First-principles data

With r²SCAN+rVV10, we obtain for AlFe2 (space group No. 139) a magnetization M of 1.64 μB/atom.
With DFT-r2SCAN, we obtain for the (1 0 0) ordered Ba0.75Sr0.25 surface (space group No. 12) (15.3-Å-thick slab) a WF of 2.30 eV.
Calculations on the (11-20) surface of BaSr2Ca4 (space group P3m1) (10.0 Å film) with DFT-r2SCAN yield a WF of 2.60 eV.
Calculations on CoNi (space group Pnma) with HSE03 yield a near-Fermi-level density of states (DOS, window half-width ≈ 0.2 eV) of 0.516 states/eV per atom, a spin polarization ratio near the Fermi energy of -56.23 % and a max. atomic spin moment m_s of 2.140 μB. When CoNi (alloy, Fm-3m) is measured, the ordered moment is 1.8 μB (for Co, neutron diffuse scattering).
With DFT-r2SCAN, we obtain for the neutral H interstitial in MnCaOS (space group No. 36) (32-atom supercell, referenced to the pure elements) (remark: not the ground state) a formation energy E_f of 0.55 eV.
With MACE-MPA-0 (machine-learned potential), we obtain for Cd replacing Mg in YLaMg (space group No. 107) (1 of 9 replaced) a substitution energy E_sub of -0.47 eV.
With MACE-MPA-0 (machine-learned potential), we obtain for a neutral N vacancy (next to 2 Hf and 4 Ti) in ordered Hf0.25Ti0.75N (space group No. 139) (32-atom supercell, referenced to the pure elements) a formation energy E_f of 2.90 eV.
Calculations on SnGa2CdO6 (space group No. 15) with DFT-PBEsol yield a bulk modulus B_0 of 122 GPa.
With DFT-HSE06, we obtain for Ba substituting for Rb (site 2 of 2) in Rb2PdF2Cl2 (space group Pmm2) (1 in 8) (remark: doubtful: a hybrid seldom loses a moment, so this one has probably kept a false state from its start) a theoretical largest energy gap near the Fermi level of 2.808 eV, a theoretical energy of the lowest unoccupied state relative to the highest occupied state of 0.000 eV, a cell spin magnetic moment of 0.000 μB and a max. atomic spin moment m_s of 0.000 μB.
With MS-B86bl, we obtain for Cl replacing S in 2H-niobium disulphide (space group No. 194) (1 of 16 replaced) (remark: doubtful: the cells may differ in a second way, such as a distortion that only some of them made, so their differences needn't come from the stated change) a near-Fermi-level density of states (DOS, window half-width ≈ 0.4 eV) of 0.570 states/eV per atom.
Calculations on the (0 1 0) Ga6PAs5 surface (space group No. 8) (11.9-Å-thick slab) with HSE06@PBE yield a theoretical energy gap of 1.55 eV.
Calculations on a 2D sheet of Sn3Zr2S7Se3 (space group No. 8) (thickness of 2 layers) with HSE06+D3 yield an average nearest-neighbor distance of 2.574 Å, a thickness excluding van der Waals radii of 9.475 Å and an average interlayer spacing of 6.235 Å.